Task: estimate the DFT (PBEsol) result for cubic Ti3CdN (No. 221).
Answer: resistivity at 300 K 54 μΩ cm

Experiment gives unstrained PdTe2 (P-3m1) a resistivity of 23 μΩ cm (single crystal, 295 K, electrical transport).
Q: What does DFT (PBEsol) give for merenskyite (PdTe2) (-3% uniaxial strain along [11-20])?
A: The resistivity at 300 K is 17 μΩ cm.

In experiments on unstrained Ti2AlC (P63/mmc), the resistivity is 22.6 μΩ cm (298 K, electrical conductivity).
Q: What does DFT (PBEsol) give for Ti2AlC MAX phase (+3% biaxial strain in the (0001) plane)?
A: The resistivity at 300 K is 13 μΩ cm.

Q: What does DFT (PBEsol) give for tetragonal Hf2ZrNbN4 (No. 119)?
A: The resistivity at 300 K is 29 μΩ cm.

Task: estimate the DFT (PBEsol) result for TaWGe4 (P4/mmm).
Answer: resistivity at 300 K 18 μΩ cm

As measured, unstrained LaH2 (Fm-3m) has a resistivity of 30 μΩ cm (295 K).
Q: What does r2SCAN meta-GGA give for fluorite-type LaH2 (Fm-3m) (-1% biaxial strain in the (001) plane)?
A: The resistivity at 300 K is 21 μΩ cm.

Q: What does DFT (PBEsol) give for trigonal Na2F (No. 164)?
A: The resistivity at 300 K is 7 μΩ cm.

Q: What does DFT (PBEsol) give for hexagonal AuAg2Ga (No. 187)?
A: The resistivity at 300 K is 6 μΩ cm.

As measured, unstrained WC (WC type, P-6m2) has a resistivity of 19.2 μΩ cm.
Task: estimate the DFT (PBEsol) result for alpha-WC (+3% biaxial strain in the (0001) plane).
Answer: resistivity at 300 K 13 μΩ cm

Task: estimate the DFT (PBEsol) result for B2 MgY.
Answer: resistivity at 300 K 47 μΩ cm

Measurements on unstrained Pd (Fm-3m) find a resistivity of 10.8 μΩ cm (bulk value).
Task: estimate the DFT (PBEsol) result for Pd (+2.25% biaxial strain in the (001) plane, other dimensions held).
Answer: resistivity at 300 K 10 μΩ cm

As measured, TiAl (P4/mmm) has a resistivity of 31 μΩ cm (295 K).
Task: estimate the DFT (PBEsol) result for tetragonal TiAl (No. 141).
Answer: resistivity at 300 K 28 μΩ cm

Q: What does DFT (PBEsol) give for B32 LiGa (remark: doubtful)?
A: The resistivity at 300 K is 36 μΩ cm.

Q: What does DFT (PBEsol) give for D022-TiGa3 (I4/mmm) (-0.5% biaxial strain in the (001) plane)?
A: The resistivity at 300 K is 11 μΩ cm.

As measured, unstrained Ba (Im-3m) has a resistivity of 36 μΩ cm (293 K, electrical conductivity).
Q: What does r2SCAN meta-GGA give for cubic Ba (No. 229) (-1.2% uniaxial strain along [111])?
A: The resistivity at 300 K is 25 μΩ cm.

Q: What does DFT (PBEsol) give for δ-NbH2?
A: The resistivity at 300 K is 11 μΩ cm.

Task: estimate the DFT (PBEsol) result for TiWIrAl (F-43m).
Answer: resistivity at 300 K 31 μΩ cm

Experiment gives Ag (cubic, Fm-3m) at ambient pressure a resistivity of 1.59 μΩ cm (293 K).
Task: estimate the r2SCAN meta-GGA result for hcp Ag (P63/mmc) (at 4.5 GPa).
Answer: resistivity at 300 K 2 μΩ cm

Experimentally, Cu (fcc, Fm-3m) at ambient pressure has a resistivity of 1.7 μΩ cm (293 K).
Q: What does r2SCAN meta-GGA give for Cu (Fm-3m) (at 8 GPa)?
A: The resistivity at 300 K is 2 μΩ cm.

Experimentally, AuIn2 (Fm-3m) at ambient pressure has a resistivity of 8 μΩ cm (295 K, quoted from Jan et al.).
Q: What does r2SCAN meta-GGA give for AuIn2 (Fm-3m) (at 8 GPa)?
A: The resistivity at 300 K is 5 μΩ cm.

When unstrained NiSi2 (Fm-3m) is measured, the resistivity is 50 μΩ cm (approximate value, silicide formed at 750 C).
Q: What does DFT (PBEsol) give for fluorite-type NiSi2 (+4.5% shear strain between [001] and [110])?
A: The resistivity at 300 K is 12 μΩ cm.

Experiment gives RuAl (Pm-3m) a resistivity of 14.3 μΩ cm (polycrystal, 300 K, van der Pauw).
Task: estimate the r2SCAN meta-GGA result for CsCl-type RuAl.
Answer: resistivity at 300 K 7 μΩ cm

Experimentally, Tc (P63/mmc) has a resistivity of 18 μΩ cm.
Q: What does DFT (PBEsol) give for hcp Tc (P63/mmc)?
A: The resistivity at 300 K is 14 μΩ cm.

In experiments on unstrained RuO2 (P42/mnm), the resistivity is 50 μΩ cm (approximate value).
Q: What does DFT (PBEsol) give for tetragonal RuO2 (No. 136) (+0.5% uniaxial strain along [110])?
A: The resistivity at 300 K is 42 μΩ cm.